DFT results

1. tetragonal Cu3AlS4 in I-42m, +2.25% [001] uniaxial strain, lateral dimensions fixed: GGA-PBEsol lowest zone-center optical phonon frequency (negative if imaginary) 95.83 1/cm
2. Au5Sn in R32, -0.75% uniaxial strain along [0001]: GGA-PBEsol lowest zone-center optical phonon frequency (negative if imaginary) 43.51 1/cm
3. orthorhombic MgLiVO4 in Cmcm, at 10 gigapascals: r²SCAN lowest zone-center optical phonon frequency (negative if imaginary) 109.6 1/cm
4. TaTi2S5Se in P3m1: r2SCAN+D3(BJ) lowest zone-center optical phonon frequency (negative if imaginary) 20.85 1/cm
5. cubic LiAgIn2 in Fm-3m: GAM lowest zone-center optical phonon frequency (negative if imaginary) 112.2 1/cm
6. monoclinic CsI2 in C2/m, biaxially strained by -1% in the (100) plane: r²SCAN lowest zone-center optical phonon frequency (negative if imaginary) 14.86 1/cm, one-third of the trace of the high-frequency dielectric tensor 4.130, polarization-averaged long-wavelength refractive index 2.032
7. NbIrTiAl in F-43m: HSE (remark: not the ground state) lowest zone-center optical phonon frequency (negative if imaginary) 169.9 1/cm
8. Ti2VRh in P4/mmm: GGA-PBEsol lowest zone-center optical phonon frequency (negative if imaginary) 161.7 1/cm
9. Ga4Al3NP6 in R3m: SevenNet-0 (machine-learned potential) lowest zone-center optical phonon frequency (negative if imaginary) 40.56 1/cm
10. Ge2STe in Cm: GGA-PBEsol lowest zone-center optical phonon frequency (negative if imaginary) 61.67 1/cm
11. Au2HgGeTe4 in I-42m, +1% uniaxial strain along [100], other dimensions held: r²SCAN lowest zone-center optical phonon frequency (negative if imaginary) 10.78 1/cm
12. monoclinic TaAu5 in C2/m, at 12 gigapascals: GGA-PBEsol lowest zone-center optical phonon frequency (negative if imaginary) 56.64 1/cm
13. tetragonal Ta2V5 in I4/mmm: r²SCAN lowest zone-center optical phonon frequency (negative if imaginary) 42.02 1/cm
14. GePtO4 in P2/m: MACE-MPA-0 (machine-learned potential) (remark: doubtful) lowest zone-center optical phonon frequency (negative if imaginary) 74.63 1/cm
15. D022 VPt3 in I4/mmm, uniaxially strained by +1.5% along [110]: r²SCAN lowest zone-center optical phonon frequency (negative if imaginary) 110.8 1/cm
16. orthorhombic HfNbGe2 in Imm2: GGA-PBEsol lowest zone-center optical phonon frequency (negative if imaginary) 64.21 1/cm
17. orthorhombic CdPbSe2 in Pmc21: GGA-PBEsol lowest zone-center optical phonon frequency (negative if imaginary) 13.23 1/cm, one-third of the trace of the high-frequency dielectric tensor 8.271, polarization-averaged long-wavelength refractive index 2.876
18. trigonal CaMg2Bi2 in P-3m1, at 1 gigapascals: GGA-PBEsol lowest zone-center optical phonon frequency (negative if imaginary) 57.90 1/cm, mean phonon thermal conductivity κph at a temperature of 300 K 4.761 W m-1 K-1, κL perpendicular to c at 300 K 4.534 W m-1 K-1, lattice thermal conductivity in the c direction at 300 K 5.216 W m-1 K-1, mean phonon thermal conductivity κph at 300 K, excluding phonon-isotope scattering 4.782 W m-1 K-1 [experimental value: CaMg2Bi2 (P-3m1) at ambient pressure: thermal conductivity 2.91 W/(m K) (polycrystal, 295 K, less the electrons' part, measured total less Wiedemann-Franz electronic part); CaMg2Bi2 (P-3m1) at ambient pressure: thermal conductivity 2.9 W/(m K) (polycrystal, 302 K, less the electrons' part)]
19. trigonal InAl3N4 in P3m1, at 4 gigapascals: r²SCAN lowest zone-center optical phonon frequency (negative if imaginary) 96.89 1/cm, mean phonon thermal conductivity κph at a temperature of 300 K 105.0 W m-1 K-1, κL perpendicular to c at 300 K 137.5 W m-1 K-1, lattice thermal conductivity in the c direction at 300 K 39.76 W m-1 K-1, mean phonon thermal conductivity κph at 300 K, excluding phonon-isotope scattering 105.6 W m-1 K-1
20. orthorhombic Sr2Bi2S7 in Imma: GGA-PBEsol lowest zone-center optical phonon frequency (negative if imaginary) -265.4 1/cm
21. tetragonal La8AgAuAl2 in I4/mmm, under +3% shear between [100] and [001]: GGA-PBEsol lowest zone-center optical phonon frequency (negative if imaginary) 37.32 1/cm
22. tetragonal HfNbCN in P4/mmm: LDA lowest zone-center optical phonon frequency (negative if imaginary) 177.9 1/cm
23. trigonal La2YO3 in P-3m1, ε_biax = +2.4% in the (0001) plane, all other strains zero: HSE lowest zone-center optical phonon frequency (negative if imaginary) 93.52 1/cm
24. rhombohedral Hg3Zn2S4Te in R3m: PET-MAD-S 1.6 (machine-learned potential) lowest zone-center optical phonon frequency (negative if imaginary) 19.60 1/cm
25. trigonal SbS in P-3m1: vdW-DF3-opt1 lowest zone-center optical phonon frequency (negative if imaginary) 21.92 1/cm
26. trigonal LaZrCo2Sn2 in P-3m1, lattice fixed to that of LaZrCo2Ge2: GGA-PBEsol lowest zone-center optical phonon frequency (negative if imaginary) 141.9 1/cm
27. monoclinic Bi2Br4ICl in Cm: MACE-MPA-0+D3(BJ) (machine-learned potential) lowest zone-center optical phonon frequency (negative if imaginary) 33.74 1/cm
28. orthorhombic Zr2HgN in Cmcm, lattice fixed to that of Zr2ZnN: GGA-PBEsol lowest zone-center optical phonon frequency (negative if imaginary) 56.37 1/cm
29. monoclinic Cu4Cd2SiGeS8 in Pm: r²SCAN lowest zone-center optical phonon frequency (negative if imaginary) 50.22 1/cm
30. monoclinic SrPd2Sn2 in C2/m: GGA-PBEsol lowest zone-center optical phonon frequency (negative if imaginary) 62.87 1/cm
31. 4H hexagonal Ag, uniaxially strained by -2.4% along [11-20]: LDA lowest zone-center optical phonon frequency (negative if imaginary) 51.66 1/cm
32. tetragonal CaFeO4 in I41/a: HSE lowest zone-center optical phonon frequency (negative if imaginary) 120.0 1/cm